We ran r²SCAN on LiRb3S2 [Ibam] and found that its volume per atom is 35.8 Å³ per atom.

We ran PBE on Rb2KCrF6 [Fm-3m] and found that its volume per atom is 18.0 Å³ per atom. Experimentally, it has a volume of 17.14 Å³/atom (diffraction).